With LDA, we obtain for the (001) B20-type GeMn surface (6.9 Å thick film) a calculated band gap E_g of 0.0 eV. Measurements on bulk GeMn (P213) find a band gap of 0 eV (a metal, no gap).